{"formula": "ordered Zr₀.₅Ti₀.₅O₂", "sg": "I-4m2, no. 119", "case": "biaxially strained by +2% in the (001) plane", "xc": "PET-OMat-S (machine-learned potential)", "volume [Å³/atom]": 13.4}
{"formula": "AlB3N4", "sg": "Imm2", "xc": "HSE06@PBE", "calculated smallest direct gap [eV]": 4.253}
{"formula": "δ-WN", "sg": "P-6m2", "xc": "GGA-PBEsol", "volume [Å³/atom]": 10.1, "experiment": "volume = 10.23 Å³/atom (diffraction)"}
{"formula": "ordered Zr₀.₂₅Ti₀.₇₅Si", "sg": "Pm, no. 6", "case": "biaxially strained by +0.5% in the (001) plane", "xc": "GGA-PBE", "density of states within about 0.2 eV of the Fermi level [states/eV per atom]": 0.315}
{"formula": "GeSiC2", "sg": "P-4m2", "xc": "SevenNet-0+D3(BJ) (machine-learned potential)", "volume [Å³/atom]": 11.1}
{"formula": "rock-salt InAs", "sg": "Fm-3m", "case": "-0.8% biaxial strain in the (111) plane", "xc": "SevenNet-l3i5 (machine-learned potential)", "lowest optical phonon at the zone centre (negative if imaginary) [cm⁻¹]": 58.21}
{"formula": "Ni3Sn2Bi2", "sg": "Cm", "case": "+1% uniaxial strain along [100]", "xc": "optB86b-vdW", "density of states within about 0.2 eV of the Fermi level [states/eV per atom]": 0.519}
{"formula": "ordered Hf₀.₅Zr₀.₅Se₂", "sg": "P-4m2, no. 115", "xc": "GGA-PBE", "volume [Å³/atom]": 24.1}
{"formula": "CdK₂SiSe₄", "sg": "I-4, no. 82", "case": "uniaxial strain ∥ [110]: +1.5%", "xc": "GGA-PBE", "lattice constant c [Å]": 8.811, "density [g/cm³]": 3.563, "mean distance to the nearest neighbour [Å]": 2.613, "shortest distance from Se to its first shell of neighbours [Å]": 2.303, "longest distance from Se to its first shell of neighbours [Å]": 2.306, "mean transverse strain [%]": -0.789}
{"formula": "BiLiI₄", "sg": "Imma, no. 74", "case": "biaxially strained by +0.5% in the (001) plane", "xc": "r2SCAN+D3(BJ)", "calculated smallest direct gap [eV]": 2.140}
{"formula": "Ga4As3P", "sg": "Cm", "xc": "GFN1-xTB (tight binding)", "volume [Å³/atom]": 23.6}
{"formula": "WNb₂CN₂", "sg": "Imm2, no. 44", "xc": "GGA-PBE", "volume [Å³/atom]": 10.8}